Computed values

In₂AuSb (space group F4̄3m) / DFT (r2SCAN) / V/N 24.4 Å3/atom
InGa2Al3Sb6 (space group Cm) / PET-MAD-S 1.6 (machine-learned potential) / V/N 30.2 Å3/atom
RbSbF6 (space group R-3), -2.4% biaxial strain in the (10-10) plane / AM05 / V/N 17.3 Å3/atom
CuZn₂ScSe₄ (space group I4̄2m), -2% isotropic strain within the (001) plane / DFT (PBE) / V/N 23.8 Å3/atom
GdFe₄C (space group P6/mmm) / PBE+U / V/N 12.7 Å3/atom
GeSc₂SeTe₃ (space group Imm2), external pressure of 3 GPa / AM05 / V/N 25.7 Å3/atom
InGa₂AlP₄ (space group R3m) / PET-MAD-S 1.6 (machine-learned potential) / V/N 21.6 Å3/atom
fluorite-type LuH₂ (space group Fm3̄m), -0.75% isotropic strain within the (110) plane / DFT (PBEsol) / V/N 10.0 Å3/atom; vs experiment: unstrained LuH2 (Fm-3m): volume 10.62 Å³/atom (diffraction)
HfCo2 (space group Fd-3m), at 12 GPa / PET-OMAD-S (machine-learned potential) / V/N 12.3 Å3/atom; vs experiment: HfCo2 (Fd-3m) at ambient pressure: volume 13.68 Å³/atom (diffraction)
LaAlTa₂S₈ (space group Cm), -3% isotropic strain within the (001) plane / PET-OMat-S (machine-learned potential) / V/N 23.4 Å3/atom
MnFeNi₂ (space group P4/mmm), -2% isotropic strain within the (001) plane / MACE-MPA-0 (machine-learned potential) / V/N 11.3 Å3/atom
NbCrGe (space group P3m1) / DFT (r2SCAN) / V/N 15.7 Å3/atom
Zr₃N₄ (space group I4̄3d) / DFT (LDA) / V/N 15.2 Å3/atom
Ni8GeSi3 (space group Imm2), at 8 GPa / DFT (PBEsol) / V/N 10.5 Å3/atom
ordered Zr₀.₄Ti₀.₆N (space group R3̄m), -1% isotropic strain within the (0001) plane / AM05 / V/N 10.2 Å3/atom
InGa2Bi3 (space group I-4m2), +3% biaxial strain in the (001) plane / PET-OMAD-S (machine-learned potential) / V/N 34.4 Å3/atom
FePd (space group P3m1) / DFT (PBEsol) / V/N 13.3 Å3/atom
KScTi2O6 (space group Pmm2) / DFT (r2SCAN) / V/N 12.5 Å3/atom
ordered AlP₀.₅As₀.₅ (space group R3m), ε_[0001] = +1.5%, uniaxial / r2SCAN+D4 / V/N 21.6 Å3/atom
L10 MnNi (space group P4/mmm), external pressure of 6 GPa / DFT (PBE) (remark: doubtful: the run may have ended in a false, metastable or unconverged electronic or spin state) / V/N 11.2 Å3/atom; vs experiment: MnNi (P4/mmm) at ambient pressure: volume 11.89 Å³/atom (diffraction)
PtCoGeSi (space group Pm), -1.5% biaxial strain in the (100) plane / PET-OMAD-S (machine-learned potential) / V/N 13.5 Å3/atom
Y₂ScNbO₇ (space group Cm), -2.4% isotropic strain within the (010) plane / PET-OMAD-S (machine-learned potential) / V/N 15.3 Å3/atom
NiAs-type CrTe (space group P63/mmc), -1% biaxial strain in the (0001) plane / SevenNet-0 (machine-learned potential) / V/N 23.1 Å3/atom; vs experiment: unstrained CrTe (P63/mmc): volume 21.31 Å³/atom (diffraction)
β-Si₃N₄, -0.8% isotropic strain within the (112̄0) plane / PET-OMAD-S (machine-learned potential) / V/N 10.4 Å3/atom; vs experiment: unstrained Si3N4 (P63/m): volume 10.40 Å³/atom (295 K, diffraction)
Hf₂SnSiO₈ (space group I4̄m2) / LAK / V/N 12.0 Å3/atom
AgS (space group C2/c) / DFT (LDA) / V/N 18.1 Å3/atom
Ta₃W₃N₄ (space group P4mm), ε_[110] = -0.5%, uniaxial / MACE-MPA-0 (machine-learned potential) / V/N 11.7 Å3/atom
ScInSiGeO₇ (space group P1), +2.4% isotropic strain within the (001) plane / DFT (PBEsol) / V/N 12.5 Å3/atom
TaAl (space group P6̄m2) / AM05 / V/N 16.8 Å3/atom
AgIn (space group P4/mmm), +2% isotropic strain within the (110) plane / DFT (PBEsol) / V/N 20.1 Å3/atom
K₂SiF₆ (space group Fm3̄m) / DFT (LDA) / V/N 13.1 Å3/atom; vs experiment: volume 14.95 Å³/atom (298 K, diffraction)
MnHgSSe (space group P3m1) / DFT (PBE) / V/N 25.9 Å3/atom